Simulation summary

Within r²SCAN, zinc-blende mercuric selenide is found to have a volume of 29.6 Å³ per atom. In experiments on it, the volume is 28.15 Å³/atom (diffraction).
Y₃InO (space group Pm3̄m, cubic) was studied in r²SCAN, where its volume equals 21.7 Å³ per atom.